First-principles data

r2SCAN+rVV10 gives cubic SSn (space group P2_13) a formation energy per atom of -0.5 eV atom⁻¹. In experiments on SSn (Pnma), the formation enthalpy is -100 kJ/mol (298 K).
r2SCAN+rVV10 predicts that monoclinic F7IrTe (space group P2_1/m) has a formation energy per atom of -1.9 eV atom⁻¹.
HSE06 predicts that tetragonal Cu2O5Y2 (space group I4_1/amd) has a formation energy per atom of -2.1 eV atom⁻¹. When Cu2O5Y2 (Pna21) is measured, the formation enthalpy is -2210 kJ/mol (powder, 298.15 K).
r2SCAN predicts that triclinic InPd3Si4 (space group P-1) has a formation energy per atom of -0.3 eV atom⁻¹.
r2SCAN predicts that Cu2AtI (space group I-42d) has a formation energy per atom of -0.1 eV atom⁻¹.
r2SCAN+rVV10 predicts that trigonal In2SiTe5 (space group P-3m1) has a formation energy per atom of -0.1 eV atom⁻¹.
r2SCAN gives monoclinic AuBiO2 (space group P2_1/m) a formation energy per atom of -0.8 eV atom⁻¹.
r2SCAN+rVV10 gives LaYNiS5 (space group C2/m) a formation energy per atom of -1.7 eV atom⁻¹.
r2SCAN+rVV10 gives triclinic SeSi (space group P-1) a formation energy per atom of -0.4 eV atom⁻¹.
r2SCAN predicts that ScRhZnAl (space group F-43m) has a formation energy per atom of -0.7 eV atom⁻¹.
r2SCAN gives BaSrIn2Se5 (space group Cc) a formation energy per atom of -1.4 eV atom⁻¹.
r2SCAN predicts that orthorhombic Cu3Y2 (space group Cmce) has a formation energy per atom of -0.2 eV atom⁻¹.
r2SCAN gives triclinic Ag2O4SnSr (space group P-1) a formation energy per atom of -1.6 eV atom⁻¹.
r2SCAN gives triclinic HfMgMn2 (space group P1) a formation energy per atom of -0.1 eV atom⁻¹.
r2SCAN+rVV10 gives monoclinic Fe2HfSe4 (space group C2/m) a formation energy per atom of -0.8 eV atom⁻¹.
r2SCAN gives VFe2Ni9 (space group P-3m1) a formation energy per atom of -0.1 eV atom⁻¹.
r2SCAN+D4 gives Ac2PtBiSb (space group P-6m2) a formation energy per atom of -1.2 eV atom⁻¹.
r2SCAN+U gives triclinic Mo19O48 (space group P1) a formation energy per atom of -1.9 eV atom⁻¹.
r2SCAN predicts that orthorhombic CaF2OPt (space group Pmm2) has a formation energy per atom of -2.7 eV atom⁻¹.
r2SCAN+rVV10 predicts that triclinic BeGeTe6W2 (space group P-1) has a formation energy per atom of -0.1 eV atom⁻¹.
r2SCAN gives CdPo (space group F-43m) a formation energy per atom of -0.4 eV atom⁻¹.
r2SCAN gives monoclinic CoPd2Te2 (space group C2) a formation energy per atom of -0.2 eV atom⁻¹.
r2SCAN+rVV10 gives triclinic P2ScW (space group P1) a formation energy per atom of -1.0 eV atom⁻¹.
r2SCAN gives triclinic Ca3GeLi5N5 (space group P1) a formation energy per atom of -0.7 eV atom⁻¹.